DFT results

cristobalite-type BPO₄ [No. 82], +1% equibiaxial strain in (100) / MACE-MPA-0+D3(BJ) (machine-learned potential) / mean atomic volume: 10.8 Å³ per atom; vs measured: unstrained BPO4 (I-4): volume 10.38 Å³/atom (diffraction)
cubic In₂Au [No. 225], +1% strain applied along the [110] axis / DFT (PBEsol) / mean atomic volume: 23.3 Å³ per atom; vs measured: unstrained In2Au (Fm-3m): volume 22.91 Å³/atom (diffraction)
D022 Al₃Ta / PET-OMAD-S (machine-learned potential) / mean atomic volume: 15.6 Å³ per atom; vs measured: volume 15.75 Å³/atom (293 K, diffraction)
B1 ZrN, P = 5 GPa / DFT (PBEsol) / mean atomic volume: 11.6 Å³ per atom; vs measured: ZrN (Fm-3m) at ambient pressure: volume 11.99 Å³/atom (diffraction)
Cu3Au-type SnPt₃, +1% equibiaxial strain in (001) / PET-MAD-S 1.6 (machine-learned potential) / mean atomic volume: 16.3 Å³ per atom; vs measured: unstrained SnPt3 (Pm-3m): volume 16.00 Å³/atom (diffraction)
tetragonal AlGa₂Sb₃ [No. 119] / PET-OMAD-S (machine-learned potential) / mean atomic volume: 28.7 Å³ per atom
In3GaAs4 [P-4m2] / DFT-LDA / mean atomic volume: 26.0 Å³ per atom
Ti3BPb [Pm-3m] / DFT-LDA / mean atomic volume: 15.5 Å³ per atom
tetragonal InTi₂ [No. 139] / DFT (PBEsol) / mean atomic volume: 18.1 Å³ per atom
L12 Ir₃Zr [No. 221], +3% equibiaxial strain in (001) / r2SCAN meta-GGA / mean atomic volume: 16.0 Å³ per atom; vs measured: unstrained Ir3Zr (Pm-3m): volume 15.29 Å³/atom (diffraction)
Si2N2O [Cmc21], +2% uniaxial strain along [010] / PET-OMat-S (machine-learned potential) / mean atomic volume: 12.3 Å³ per atom; vs measured: unstrained Si2N2O (Cmc21): volume 11.82 Å³/atom (diffraction)
rock-salt NaCl [Fm-3m] / PET-OMAD-S (machine-learned potential) / mean atomic volume: 22.1 Å³ per atom; vs measured: volume 22.43 Å³/atom (298 K, diffraction)
cubic KI [No. 225] / DFT (PBEsol) / mean atomic volume: 43.1 Å³ per atom; vs measured: volume 43.78 Å³/atom (diffraction)
B2 AuY / RPBE / mean atomic volume: 24.1 Å³ per atom; vs measured: volume 22.54 Å³/atom (diffraction)
zinc-blende GaAs [F-43m], +2.4% uniaxial strain along [110] / DFT-LDA / mean atomic volume: 22.4 Å³ per atom; vs measured: unstrained GaAs (F-43m): volume 22.59 Å³/atom (diffraction)
B3 AlP / DFT (PBEsol) / mean atomic volume: 20.5 Å³ per atom